First-principles data

LDA gives Cl1 Cs4 I3 [Im3̄m, No. 229] a volume of 40.3 Å³ per atom. PET-OMAD-S (machine-learned potential) gives H1 I3 Na4 [Pm3̄m, No. 221] a volume of 30.3 Å³ per atom. PBEsol predicts that delafossite YCuO₂ [R3̄m, No. 166] has a volume of 15.1 Å³ per atom. As measured, unstrained AlAs (F-43m) has a volume of 22.67 Å³/atom (diffraction). GFN1-xTB (tight binding) predicts that B3 AlAs (+4.5% strain applied along the [001] axis) has a volume of 22.0 Å³ per atom. Measurements on unstrained KLiTe (P4/nmm) find a volume of 30.12 Å³/atom (diffraction). PBEsol predicts that KLiTe [P4/nmm] (-1% uniaxial strain along [001]) has a volume of 28.9 Å³ per atom. GFN1-xTB (tight binding) gives Si7 Sn1 [P4̄m2, No. 115] a volume of 23.0 Å³ per atom. Experiment gives unstrained In (I4/mmm) a volume of 26.02 Å³/atom (diffraction). PBEsol predicts that body-centered tetragonal In (+1% (110) biaxial strain) has a volume of 25.5 Å³ per atom. Measurements on unstrained Ni1 Zr2 (I4/mcm) find a volume of 18.32 Å³/atom (diffraction). PBEsol predicts that Ni1 Zr2 [I4/mcm, No. 140] (+2.4% strain applied along the [100] axis) has a volume of 17.8 Å³ per atom. PBEsol predicts that CuAu-ordered GaAlAs₂ (-3.6% strain applied along the [001] axis) has a volume of 22.5 Å³ per atom. PBEsol predicts that Nb1 Re2 [P3̄m1, No. 164] has a volume of 15.4 Å³ per atom. r2SCAN gives B2 WMo [Pm3̄m, No. 221] a volume of 15.8 Å³ per atom. r2SCAN predicts that Ge2 Mo1 Si2 W1 [P4/mmm, No. 123] has a volume of 14.2 Å³ per atom. As measured, MgAgSb (I-4c2) has a volume of 22.27 Å³/atom (diffraction). LDA predicts that half-Heusler MgAgSb has a volume of 21.8 Å³ per atom. Experimentally, MgF2 (P42/mnm) has a volume of 10.73 Å³/atom (diffraction). PBE+D3(BJ) gives rutile MgF₂ [P4₂/mnm, No. 136] a volume of 11.2 Å³ per atom. In the lab, unstrained Ni1 P4 Si3 (I-42m) shows a volume of 17.22 Å³/atom (diffraction). LDA gives Ni1 P4 Si3 [I4̄2m, No. 121] (-3% (001) biaxial strain) a volume of 16.3 Å³ per atom. In experiments on PbWO4 (I41/a), the volume is 14.91 Å³/atom (1 K, diffraction). LDA predicts that scheelite-type PbWO4 [I41/a] has a volume of 14.2 Å³ per atom. EAM (force field) gives Ag1 Ti2 [I4/mmm, No. 139] a volume of 17.9 Å³ per atom. As measured, MgAl2O4 (Fd-3m) has a volume of 9.45 Å³/atom (diffraction). PET-OMAD-S (machine-learned potential) predicts that MgAl₂O₄ spinel has a volume of 9.5 Å³ per atom. PBE gives Ti₂CSn MAX phase a volume of 15.1 Å³ per atom. GFN1-xTB (tight binding) gives wurtzite GeC a volume of 12.4 Å³ per atom. As measured, CuAl2 (I4/mcm) has a volume of 14.96 Å³/atom (diffraction). EAM (force field) gives fluorite-type CuAl₂ a volume of 17.0 Å³ per atom. In experiments on unstrained SrSe (Fm-3m), the volume is 30.23 Å³/atom (diffraction). r²SCAN+D3(BJ) predicts that NaCl-type SrSe (-0.8% strain applied along the [110] axis) has a volume of 30.2 Å³ per atom. When CdS (F-43m) at ambient pressure is measured, the volume is 24.81 Å³/atom (diffraction). PET-MAD-S 1.6+D3(BJ) (machine-learned potential) predicts that zinc-blende CdS [F-43m] (at 4 GPa) has a volume of 23.6 Å³ per atom. Experimentally, unstrained Be (P63/mmc) has a volume of 8.11 Å³/atom (diffraction). PBE predicts that Be [P6₃/mmc, No. 194] (-1.5% (101̄0) biaxial strain) has a volume of 7.7 Å³ per atom.